First-principles data

HSE06 gives SrZnO$_2$ (#62) a calculated band gap of 3.9 eV. When SrZnO2 (Pnma) is measured, the band gap is 3.95 eV (nanostructure, optical absorption edge).

r2SCAN gives CaPtAl (#62) a heat of formation of -1.0 eV/atom.

r2SCAN gives Sc$_2$Mg$_3$Ag$_3$ (#123) a total magnetic moment per atom of 0.0 μB/atom.

r2SCAN+rVV10 predicts that Ba$_3$V$_2$O$_8$ (#166) has a K$_0$ of 84 GPa.